When Zr2CoZn (P4/mmm) is calculated with PET-OMat-S (machine-learned potential) (remark: not the ground state), the lowest optical phonon frequency at Γ (imaginary shown as negative) is 97.09 cm^-1. When BaSrMg2In6 (C222) (-1.5% biaxial strain in the (001) plane) is calculated with PBEsol, the cell volume per atom is 27.3 Å³ per atom. We ran PET-OMAD-S (machine-learned potential) on PtAg15 (P-6m2) and found that its elastic modulus C44 is 36.18 GPa, its isotropic Poisson ratio (VRH) is 0.345, its longitudinal acoustic velocity (polycrystalline average) is 3.945 km/s, its polycrystalline shear wave velocity is 1.919 km/s and its elastic Debye temperature θ_D is 252.1 K. We ran rVV10 on CH3Cl (P2_1/c, no. 14) (2 GPa) (remark: without LO-TO splitting) and found that its highest optical phonon frequency at Γ is 3116 cm^-1. When Ga4Rh2Mn (P4/mmm, no. 123) is calculated with BEEF-vdW, the average DOS within approximately ±0.4 eV of the Fermi level is 0.509 states/eV per atom and the maximum atom-resolved spin moment is 2.777 Bohr magnetons. We ran LDA on Al8C2S7O (Cm, no. 8) (biaxially strained by +1.5% in the (010) plane) and found that its calculated lowest direct band-gap energy E_dir is 1.868 eV. When F (I4/m, no. 87) (2 GPa) is calculated with rev-vdW-DF2, the electron effective mass m* is 2.36 mₑ. We ran PET-OMat-S (machine-learned potential) on AlSmH6 (R-3m, no. 166) and found that its lowest optical phonon frequency at Γ (imaginary shown as negative) is -153.2 cm^-1. When ZnZr6Sb2 (P-62m, no. 189) (1 GPa) is calculated with r²SCAN, the calculated electronic band gap is 0.00 eV. We ran HSE06 on HgSn2PbSe4 (P2/m, no. 10) and found that its calculated electronic band gap is 0.00 eV. We ran LMBJ on Sr2AlNbO6 (Fm-3m) (+1.5% biaxial strain in the (001) plane) (remark: doubtful) and found that its electron effective mass m* is 1.28 mₑ. We ran rMS-RPBEl on ScNa2SbSe4 (P2/m, no. 10) (remark: doubtful) and found that its directionally averaged hole effective mass (harmonic mean) is 0.383 mₑ. When TiKCs2F6 (Fm-3m, no. 225) (-2.25% biaxial strain parallel to (111), zero out-of-plane strain) is calculated with r²SCAN, the net magnetization is 0.10 Bohr magnetons per atom. When Pb3La4 (R-3, no. 148) is calculated with HISS (remark: doubtful), the calculated electronic band gap is 0.00 eV. When Ag3AsS4 (Pmn21) (+1% biaxial strain in the (100) plane) is calculated with r²SCAN, the electron effective mass m* is 0.17 mₑ. We ran PET-OMat-S (machine-learned potential) on Au2IrMg3 (P4/mmm, no. 123) and found that its Hill shear modulus is 42.86 GPa, its Young's modulus (Voigt–Reuss–Hill average) is 111.6 GPa, its elastic modulus C11 is 140.5 GPa, its elastic modulus C12 is 73.21 GPa, its elastic modulus C13 is 77.39 GPa and its elastic modulus C33 is 113.2 GPa. We ran OFR2 on Ru2BiO6 (P-31m) (+3% biaxial strain in the (0001) plane) and found that its cell volume per atom is 12.6 Å³ per atom. We ran HSE06 on layered perovskite NiRb2F4 (uud state) and found that its calculated electronic band gap is 5.41 eV. When Co2ZrY (P4/mmm, no. 123) is calculated with LDA, the calculated electronic band gap is 0.00 eV. We ran MACE-MPA-0 (machine-learned potential) on BiCuBaS3 (P2_1/m, no. 11) (-0.75% uniaxial strain parallel to [010]) and found that its cell volume per atom is 26.0 Å³ per atom. When CdSrRb2Sb2 (P-4m2, no. 115) is calculated with PET-OMAD-S (machine-learned potential) (remark: without LO-TO splitting), the highest optical phonon frequency at Γ is 162 cm^-1. When Fe3MnLa2As4 (P-4m2, no. 115) is calculated with r²SCAN (remark: not the ground state), the theoretical density is 7.236 g/cm3, the mean nearest-neighbor separation is 2.596 Å, the a-axis length is 4.272 Å, the c-axis length is 10.06 Å and the mean distance between the Fe site and its first-shell neighbors is 2.468 Å. We ran PBEsol on BiSc5SiSe3S2 (Cm, no. 8) and found that its calculated electronic band gap is 0.00 eV. We ran PBEsol+DMFT on NbTl2Br4I2 (I4/mmm, no. 139) and found that its long-time d-shell moment in the paramagnet (maximum over sites) is 0.931 Bohr magnetons and its largest instantaneous d-shell magnetic moment is 1.706 Bohr magnetons. We ran SevenNet-0+D3(BJ) (machine-learned potential) on MnCdTe2 (R3m, no. 160) (remark: not the ground state; without LO-TO splitting) and found that its highest optical phonon frequency at Γ is 183 cm^-1. We ran r²SCAN on NiAs-type ScTe (P6_3/mmc, no. 194) (remark: doubtful) and found that its average electron speed at the Fermi level is 2.979 10⁵ m/s. We ran r²SCAN+rVV10 on SnTl2F2Cl4 (C2/m, no. 12) (biaxially strained by -1% in the (001) plane) and found that its cell volume per atom is 23.9 Å³ per atom. We ran PET-OMat-S (machine-learned potential) on Ni2PtCo5 (I4/mmm, no. 139) and found that its ΔH_f is -0.02 eV/atom. When alpha-Y2Si2O7 (P-1, no. 2) (+1% uniaxial strain parallel to [001]) is calculated with PET-OMAD-S (machine-learned potential), the cell volume per atom is 11.9 Å³ per atom. Experimentally, unstrained Y2Si2O7 (P-1) has a volume of 11.89 Å³/atom (diffraction). When InAlAs2 (P3m1) (-2% biaxial strain in the (11-20) plane) is calculated with r²SCAN, the calculated electronic band gap is 1.21 eV. When AgZr3Hf3Sb2 (P-62m, no. 189) is calculated with PBEsol, the cell volume per atom is 21.2 Å³ per atom. When FeCuAl (P4/nmm) (spins parallel) is calculated with PBEsol, the maximum atom-resolved spin moment is 1.959 Bohr magnetons, the average DOS within approximately ±0.4 eV of the Fermi level is 0.522 states/eV per atom and the spin polarization P close to the Fermi level is -1.77 %.